Crystal & Space group & Theory & Remark & net spin moment [μB/atom] & experimental value \\
\hline
polar corundum GaFeO$_3$ & - & r²SCAN & not the ground state & 1.0 & GaFeO3 (orthorhombic Pc2_1n, Pna21): saturation moment per atom = 0.09 μB (ceramic, 5 K, vibrating sample magnetometry) \\
hcp cobalt & P6$_3$/mmc, No. 194 & GGA-PBE & - & 1.6 & saturation moment per atom = 1.72 μB (from saturation magnetisation) \\
TlNiPO$_4$ & C2/c, No. 15 & r²SCAN & - & 0.0 & - \\
Rb$_5$Ni$_2$FeO$_6$ & I$\bar{4}$2d, No. 122 & PBE+U & - & 0.1 & - \\